{"compound": "α-As2Te3", "space_group": "C2/m", "method": "PET-MAD-S 1.6 (machine-learned potential)", "volume [Å³ per atom]": 31, "experiment": "volume 28.45 Å³/atom (diffraction)"}
{"compound": "ordered Cs₀.₅K₀.₅Ba₂AsBr₂", "space_group": "Imm2, no. 44", "method": "GGA-PBE", "volume [Å³ per atom]": 41}